Simulation summary

| Compound | Space group | System | measured | Functional | Remark | Cell volume per atom [Å³ per atom] |
|---|---|---|---|---|---|---|
| cesium potassium selenide (CsKSe) | P4/nmm | - | - | SCAN | - | 39.8 |
| Ta-Ti-Co compound TaTiCo6 | I4mm | - | - | EAM (force field) | - | 12.5 |
| Ca-Pd-Sn compound CaPdSn6 | P4/mmm | - | - | DFT (r2SCAN) | - | 27.9 |
| Ta-W-Mo compound Ta2W4Mo | R-3m | +1.2% uniaxial strain along [0001] | - | PET-OMat-S (machine-learned potential) | - | 16.7 |
| V-Fe-Ga compound V2FeGa | Ama2 | - | - | DFT (r2SCAN) | - | 12.4 |
| TiS2 | C2/m | - | TiS2 (P-3m1): volume 19.14 Å³/atom (diffraction) | r2SCAN+D3(BJ) | - | 21.7 |
| V-W compound V4W3 | R-3m | - | - | SG4 | - | 14.1 |
| A15 Nb3Si | - | -2.4% biaxial strain in the (111) plane | unstrained Nb3Si (Pm-3m): volume 18.79 Å³/atom (diffraction) | DFT (LDA) | - | 15.5 |
| indium sulfide (InS2) | P-3m1 | - | - | rev-vdW-DF2 | - | 21.2 |
| osmium thallium chloride (OsTlCl6) | R-3m | - | - | DFT-PBEsol | - | 25.7 |
| Ba3NiN2O | P4/mmm | - | - | DFT (r2SCAN) | - | 21.4 |
| TlTaF8 | Amm2 | - | - | WC | - | 14.1 |
| YHf2Al4 | I4/mmm | -1.6% biaxial strain in the (001) plane | - | BEEF-vdW | - | 19.9 |
| Nb-Ir compound NbIr | P4/mmm | -1.6% biaxial strain in the (100) plane | unstrained NbIr (P4/mmm): volume 15.67 Å³/atom (diffraction) | PET-MAD-S 1.6 (machine-learned potential) | - | 15.7 |
| K2In2S3Te | C2 | -1% biaxial strain in the (010) plane | - | PET-OMat-S (machine-learned potential) | - | 33.0 |
| K2MgCl2Br2 | I4/mmm | - | - | DFT (r2SCAN) | - | 28.8 |
| Heusler TiPd2Al | Fm-3m | - | - | PET-OMat-S (machine-learned potential) | - | 15.3 |
| B2 RuAl | - | -0.8% biaxial strain in the (110) plane | unstrained RuAl (Pm-3m): volume 13.39 Å³/atom (diffraction) | HISS+SOC | - | 12.9 |
| A15 Nb3Sn | Pm-3n | - | volume 18.49 Å³/atom (diffraction) | DFT (r2SCAN) | - | 18.7 |
| cesium thallium selenide (CsTlSe) | P4/nmm | - | - | SevenNet-0 (machine-learned potential) | doubtful: it relaxed to a cell whose proportions differ from the given one's by over 8% | 39.1 |
| fcc Ar | Fm-3m | at 6 GPa | - | rVV10 | - | 24.0 |
| Pb2Sn2MgCdTe6 | C2 | - | - | DFT-PBEsol | - | 30.2 |
| barium gold rhodium phosphide (BaAuRhP2) | I-4m2 | - | - | DFT (r2SCAN) | - | 21.4 |
| C2N2Se | Cmce | at 6 GPa | C2N2Se (Pbca) at ambient pressure: volume 18.94 Å³/atom (200 K, diffraction) | r2SCAN+rVV10 | - | 15.6 |
| Ti-Nb-Co compound Ti3NbCo2 | P4/mmm | - | - | PET-OMat-S (machine-learned potential) | - | 14.7 |
| Pt-Ni-Ir-Al compound Pt2NiIrAl6 | P3m1 | - | - | hybrid DFT (HSE06) | - | 15.3 |
| B2PAs | P3m1 | +1.2% biaxial strain in the (0001) plane | - | SCAN | - | 12.9 |
| antiperovskite Sc3InN | Pm-3m | at 6 GPa | Sc3InN (Pm-3m) at ambient pressure: volume 17.60 Å³/atom (diffraction) | r2SCAN-L | - | 16.8 |
| bismuth aluminum oxide (BiAlO3) | Pcca | - | - | DFT (r2SCAN) | - | 13.3 |
| gold tin antimonide (Au2SnSb) | Pmc2_1 | - | - | PET-OMat-S (machine-learned potential) | - | 23.0 |
| Y2Si2O7 | P2_1/m | +1% biaxial strain in the (001) plane | unstrained Y2Si2O7 (P21/m): volume 12.79 Å³/atom (diffraction) | DFT-PBEsol | - | 12.9 |
| MnCo2Pb | Fm-3m | -1.5% uniaxial strain along [001] | - | MS-B86bl | - | 13.9 |